First-principles data

crystal & symmetry & method & remark & cell volume per atom [Å3/atom] & expt. \\
\hline
bcc elemental lithium & - & rev-vdW-DF2 & - & 20.2 & volume = 21.05 Å³/atom (20 K, diffraction) \\
LaNi & Cmcm & r2SCAN & - & 22.8 & - \\
Cu2CoSnS4 & I-42m & AM05 & - & 18.7 & volume = 19.63 Å³/atom (diffraction) \\
zinc-blende cadmium(II) telluride & F-43m & OFR2 & - & 34.2 & volume = 34.01 Å³/atom (diffraction) \\
ScSI & Pmmn & revTPSS & - & 36.6 & - \\
Ni2ZrSn & Fm-3m & r²SCANh & - & 15.2 & volume = 15.38 Å³/atom (diffraction) \\
graphite (C) & P63/mmc & B3LYP & it relaxed far from the starting structure & 16.0 & volume = 8.82 Å³/atom (diffraction) \\
rock-salt stannous telluride & Fm-3m & PBEsol, at 300 K with vibrations, on the crystal relaxed again in that & - & 31.6 & volume = 31.45 Å³/atom (diffraction) \\
C14 TiCr2 & P63/mmc & BLYP & - & 13.8 & volume = 14.05 Å³/atom (diffraction) \\
BaNd$_2$ZnO$_5$ & I4/mcm & r2SCAN & - & 14.7 & volume = 14.72 Å³/atom (diffraction) \\
TaMn$_2$ & P6$_3$/mmc & HSE06 & - & 16.0 & volume = 13.26 Å³/atom (diffraction) \\
AlB2-type yttrium diboride & - & PBE & - & 12.1 & volume = 11.98 Å³/atom (diffraction) \\
CdI2-type manganous iodide & - & LDA & - & 30.1 & - \\
rutile magnesium difluoride & - & PBE+D3 & - & 11.1 & volume = 10.88 Å³/atom (diffraction) \\
B2 MgAg & - & revTPSS & - & 17.8 & volume = 16.85 Å³/atom (diffraction) \\
LaCu2 & P6/mmm & r²SCAN+rVV10 & - & 20.3 & volume = 20.76 Å³/atom (diffraction) \\